{"compound": "CuPt4Al5", "space_group": "P4/m", "method": "r2SCAN", "density of states within about 0.2 eV of the Fermi level [states/eV per atom]": 0.298}
{"compound": "MgPtSn", "space_group": "F-43m", "method": "PET-OMAD-S (machine-learned potential)", "remark": "without LO-TO splitting", "top optical phonon [cm⁻¹]": 240}
{"compound": "tetragonal LaBaS2F", "space_group": "P4/nmm, no. 129", "system": "biaxial ε_∥ = -1%, (100) plane", "method": "r2SCAN", "energy relative to the unstrained cell [meV/atom]": 1.630, "mean in-plane stress, positive in tension [GPa]": -0.996}
{"compound": "hexagonal GaMg2", "space_group": "P6_3/mmc, no. 194", "method": "r2SCAN+rVV10", "volume [Å³ per atom]": 20.2, "lab value": "GaMg2 (P-62c): volume = 20.15 Å³/atom (diffraction)"}
{"compound": "monoclinic Si2SO3", "space_group": "C2, no. 5", "method": "HSE12s", "theoretical band gap [eV]": 6.28}
{"compound": "trigonal GeBiSe3", "space_group": "P-31m, no. 162", "method": "optB88-vdW", "highest zone-centre vibration of the computed cell [cm⁻¹]": 300.0}
{"compound": "tetragonal ordered AlP0.4As0.6", "space_group": "I-4m2, no. 119", "method": "PET-OMAD-S (machine-learned potential)", "remark": "without LO-TO splitting", "top optical phonon [cm⁻¹]": 442}
{"compound": "SrPd2SiAs", "space_group": "I4mm", "method": "optB88-vdW", "volume [Å³ per atom]": 19.7}
{"compound": "Y2ScInN4", "space_group": "I4/mmm", "method": "PBEsol", "theoretical band gap [eV]": 0.62}
{"compound": "PdCuGa2", "space_group": "P4/mmm", "method": "PET-OMAD-S (machine-learned potential)", "volume [Å³ per atom]": 13.8}
{"compound": "monoclinic NbLaBa2O6", "space_group": "C2/m, no. 12", "method": "HSE06", "volume [Å³ per atom]": 16.0, "lab value": "volume = 15.61 Å³/atom (300 K, diffraction)"}
{"compound": "monoclinic MgCdSSe", "space_group": "Pm, no. 6", "method": "PBEsol", "theoretical band gap [eV]": 1.50}
{"compound": "AlBN2", "space_group": "R3m", "system": "at 1.5 GPa", "method": "LDA", "volume [Å³ per atom]": 7.9}
{"compound": "YRuCu", "space_group": "Imma", "system": "+1% biaxial strain in the (001) plane", "method": "r2SCAN", "lowest optical phonon at the zone centre (negative if imaginary) [cm⁻¹]": 114.0}
{"compound": "cubic Si4GeC3", "space_group": "P-43m, no. 215", "system": "biaxial ε_∥ = -1.6%, (001) plane", "method": "r2SCAN", "remark": "without LO-TO splitting", "top optical phonon [cm⁻¹]": 685}
{"compound": "cubic Sr3PCl3", "space_group": "Pm-3m, no. 221", "method": "PBEsol", "energy of formation [eV per atom]": -2.07}
{"compound": "monoclinic FeCrV2", "space_group": "C2, no. 5", "method": "PBEsol", "volume [Å³ per atom]": 11.6}
{"compound": "tetragonal HfRb2FBr5", "space_group": "I4mm, no. 107", "method": "PBEsol", "volume [Å³ per atom]": 32.2}
{"compound": "orthorhombic Nb2MgO5", "space_group": "Cmcm, no. 63", "system": "using the MgTi2O5 cell parameters", "method": "SevenNet-l3i5 (machine-learned potential)", "remark": "without LO-TO splitting", "top optical phonon [cm⁻¹]": 880}
{"compound": "WV3N4", "space_group": "Pmm2", "method": "r2SCAN", "electron-phonon coupling constant λ": 0.131, "electrons' mean free path at 300 K [nm]": 16.41}
{"compound": "orthorhombic PbSi4C5", "space_group": "Imm2, no. 44", "method": "AK13", "hole mass (harmonic mean over directions) [m_e]": 0.750}
{"compound": "cubic Ni3Si", "space_group": "Pm-3m, no. 221", "system": "+2% uniaxial strain parallel to [110]", "method": "HSE03", "density of states within about 0.2 eV of the Fermi level [states/eV per atom]": 0.384, "mean Fermi velocity [10⁵ m/s]": 1.969, "energy relative to the unstrained cell [meV/atom]": 3.486, "uniaxial stress, positive in tension [GPa]": 5.259}
{"compound": "trigonal RbCsTeF6", "space_group": "P3, no. 143", "system": "biaxial ε_∥ = +1%, (0001) plane", "method": "r2SCAN+SOC", "volume [Å³ per atom]": 19.0}
{"compound": "TlMgAlI2Br4", "space_group": "C2", "method": "MS2", "theoretical smallest direct gap [eV]": 3.441}
{"compound": "cubic MoCo", "space_group": "Pm-3m, no. 221", "method": "LDA", "remark": "not the ground state", "density of states within about 0.2 eV of the Fermi level [states/eV per atom]": 2.047, "spin polarisation near the Fermi level [%]": -35.94, "largest spin moment on one atom [μB]": 1.195}
{"compound": "orthorhombic Zr3NbN4", "space_group": "Pmmm, no. 47", "system": "using the HfZr3N4 cell parameters", "method": "PBEsol", "mean distance to the nearest neighbour [Å]": 2.260, "mean distance from the Nb site to its 6 nearest neighbours [Å]": 2.266}
{"compound": "MgZnO2", "space_group": "P4/mmm", "system": "-1.5% uniaxial strain along [110]", "method": "PBEsol", "lowest optical phonon at the zone centre (negative if imaginary) [cm⁻¹]": 177.1, "mean lattice thermal conductivity at 300 K [W/(m K)]": 17.77, "lattice thermal conductivity across the c axis at 300 K [W/(m K)]": 18.61, "lattice thermal conductivity along the c axis at 300 K [W/(m K)]": 16.08, "mean lattice thermal conductivity at 300 K with a single isotope of each element [W/(m K)]": 18.24}
{"compound": "monoclinic AgInSe2", "space_group": "P2/m, no. 10", "method": "PBEsol", "remark": "without LO-TO splitting", "top optical phonon [cm⁻¹]": 208, "lab value": "AgInSe2 (I-42d): highest zone-centre phonon = 219 cm⁻¹ (single crystal, polarised far-infrared reflectivity at room temperature)"}
{"compound": "orthorhombic NbFeO4", "space_group": "Cmmm, no. 65", "method": "PBEsol", "remark": "not the ground state", "volume [Å³ per atom]": 11.0, "lab value": "NbFeO4 (P2/c): volume = 10.82 Å³/atom (diffraction)"}
{"compound": "rhombohedral ordered ZnS0.8Se0.2", "space_group": "R3m, no. 160", "method": "PBEsol+U", "volume [Å³ per atom]": 19.4}
{"compound": "rhombohedral B5Bi2As2Sb", "space_group": "R3m, no. 160", "method": "HISS", "theoretical smallest direct gap [eV]": 1.573, "hole mass (harmonic mean over directions) [m_e]": 0.193}
{"compound": "trigonal ordered PtSe1.2Te0.8", "space_group": "P3m1, no. 156", "system": "+1.5% uniaxial strain parallel to [11-20]", "method": "rVV10", "volume [Å³ per atom]": 23.5}